compound & symmetry & case & theory & remark & result & measured \\
\hline
MoIrAl & #74 & - & MACE-MPA-0 (machine-learned potential) & - & formation energy -0.3 eV per atom & - \\
Hf$_{4}$PdPt$_{3}$Ge$_{4}$ & #215 & - & DFT-PBEsol & - & directional harmonic mean hole mass ⟨1/m$_{h}$*⟩⁻¹ 0.363 mₑ; VRH shear modulus G 63.71 GPa; aggregate Young's modulus Y (VRH) 168.7 GPa; elastic modulus C$_{11}$ 218.6 GPa; elastic modulus C$_{12}$ 130.4 GPa & - \\
titanium trisulphide & #63 & +1.5% biaxial strain in the (010) plane & r2SCAN+rVV10 & - & volume 19 Å³ per atom & unstrained TiS3 (P21/m): volume 18.12 Å³/atom (293 K, diffraction) \\
Au$_{2}$InSn$_{7}$ & #1 & - & DFT-HSE06 & - & average DOS within approximately ±0.4 eV of the Fermi level 0.344 states/eV per atom & - \\
BaPdZn$_{2}$Si & #107 & +4.5% shear strain between [110] and [001] & r2SCAN+D3(BJ)-ATM & - & average DOS within approximately ±0.2 eV of the Fermi level 0.425 states/eV per atom; strain-induced change in total energy 4.917 meV per atom; stress in shear 1.712 GPa & - \\
ScHfZr2 & Cmmm & - & DFT-r2SCAN & - & formation energy 0.1 eV per atom & - \\
LaYAl$_{2}$ & #38 & - & LAK & - & formation energy -0.5 eV per atom & - \\
Ga2PAs & P3m1 & -1% biaxial strain in the (0001) plane & vdW-DF2 & - & volume 24 Å³ per atom & - \\
Pd10ZnAg & C2/m & - & DFT-r2SCAN & - & lowest Γ-point phonon frequency excluding acoustic modes (imaginary reported as negative) 86.85 cm^-1 & - \\
BaCdTiSe$_{4}$ & #125 & - & SevenNet-0 (machine-learned potential) & - & lowest Γ-point phonon frequency excluding acoustic modes (imaginary reported as negative) 28.12 cm^-1 & - \\
Al$_{2}$Si$_{2}$O$_{7}$ & #12 & on the lattice of Sc2Si2O7 & DD-r2SCANH & - & calculated lowest direct bandgap 7.561 eV & - \\
LaCeNi$_{2}$O$_{6}$ & #155 & - & DFT-PBEsol & doubtful: the average over energy may be far from the value at the Fermi level itself, and can even change the other way & average DOS within approximately ±0.4 eV of the Fermi level 1.262 states/eV per atom & - \\
CsLiPdH$_{2}$ & #107 & - & PET-MAD-S 1.6 (machine-learned potential) & - & formation energy -0.2 eV per atom & - \\
Heusler ScCo$_{2}$Sn & - & -1.5% biaxial strain in the (001) plane & DFT-r2SCAN & - & average DOS within approximately ±0.2 eV of the Fermi level 0.402 states/eV per atom; mean Fermi velocity ⟨v$_{F}$⟩ 4.387 10⁵ m/s; spin polarization ratio near the Fermi energy 34.63 %; maximum local spin moment 0.865 μ_B; strain-induced change in total energy 5.200 meV per atom; average in-plane stress (tensile positive) -3.883 GPa & unstrained ScCo2Sn (Fm-3m): ordered moment 0.55 μB (for Co, magnetization at 5 K) \\
ZrTiGe$_{2}$O$_{8}$ & #21 & - & DFT-r2SCAN & - & lowest Γ-point phonon frequency excluding acoustic modes (imaginary reported as negative) 119.3 cm^-1; average lattice thermal conductivity at 300 K 10.60 W m⁻¹ K⁻¹; mean phonon thermal conductivity κ$_{ph}$ at 300 K, excluding phonon-isotope scattering 10.70 W m⁻¹ K⁻¹ & - \\
AcAgOSe & P4/nmm & +1% biaxial strain in the (110) plane & DFT-r2SCAN & - & volume 22 Å³ per atom & - \\